Calculations on TaSeS [R3m] with PBE+D3(BJ) yield an a-axis lattice constant of 3.379 angstrom, a c of 36.05 angstrom, a ρ of 8.162 g cm⁻³, an average nearest-neighbor distance ⟨d_NN⟩ of 2.509 angstrom and an average interlayer spacing of 6.009 angstrom.

With rigid-ion Morse (force field), we obtain for ScZnAlO4 [R3m] a lowest ω_opt(Γ) (< 0 if imaginary) of -180.8 cm^-1.

Calculations on tetragonal AGS with PBEsol+D3 yield an enthalpy of formation of -0.6 eV atom⁻¹. In experiments on it, the formation enthalpy is -302.8 kJ/mol, or -0.7846 eV/atom (298 K, EMF).

Calculations on La3LuO4Cl4 [I4mm] with PBE yield a ⟨ε_∞⟩ of 4.288, an orientationally averaged refractive index in the long-wavelength limit of 2.071 and a n_e − n_o of -0.068.

Calculations on a titanium atom occupying a niobium lattice site (Ti_Nb) (site 2 of 2) in Nb3Sb [P42/mmc] (-1.6% equibiaxial strain parallel to (001), Ti doping level 4.17%) with PBEsol (remark: doubtful) yield a DOS within ~0.4 eV of E_F of 0.628 states/eV per atom.

Calculations on ScAu3(0001) surface [P63/mmc] (film thickness 7.2 Å) with PBE yield an E_surf of 1.0 J/m².

Calculations on a neutral tin vacancy defect (Vac_Sn) (site 2 of 2) in SnGe2 [P3m1] (24-atom simulation cell, Ge-rich chemical potentials) with r²SCAN yield an E_form of 2.3 eV.

With PBE, we obtain for B2 CuZn a volume per atom of 13 Å³ per atom. Experimentally, it has a volume of 12.77 Å³/atom (diffraction).

With PBE+D3(BJ), we obtain for a sheet of ReSTe [R3m] (2 layers) an energy of cleavage of 0.7 J/m².

Calculations on bcc molybdenum with PBE yield a DOS within ~0.4 eV of E_F of 0.643 states/eV per atom.

With HSE06, we obtain for a sheet of BiSbSe3 a CBM depth below vacuum of 4.8 eV.

With PBE+D3(BJ), we obtain for an aluminum atom occupying a zinc lattice site (Al_Zn) (site 1 of 3) in Cd3Zn3S5Te [P3m1] (1 out of 9) (remark: doubtful: it includes the strain energy of another functional's geometry) a substitution energy E_sub of 0.6 eV.

With r²SCAN+rVV10, we obtain for an iron atom occupying a platinum lattice site (Fe_Pt) in vacancy-ordered double perovskite cesium hexaiodoplatinate (1 out of 4) (remark: doubtful: the moment doesn't fit the electron count, so bands are partly filled on this k-mesh) a net spin magnetic moment per cell of 5.499 μ_B and a maximum site-projected spin moment of 3.826 μ_B.

Calculations on a neutral Zn vacancy (site 1 of 2) in MgZn2O3 [P63mc] (48-atom cell) with r²SCAN yield a net spin magnetic moment per cell of 1.978 μ_B and a maximum site-projected spin moment of 0.426 μ_B.

With PBEsol+D3(BJ), we obtain for chalcopyrite copper indium diselenide [I-42d] a calculated E_g of 0.0 eV. In the lab, CuInSe2 (I-42d) shows a band gap of 1.02 eV (chalcopyrite, 300 K).

Calculations on chalcopyrite magnesium silicon nitride(110) surface [I-42d] (film thickness 9.8 Å) with SCAN yield a VBM depth below vacuum of 5.5 eV.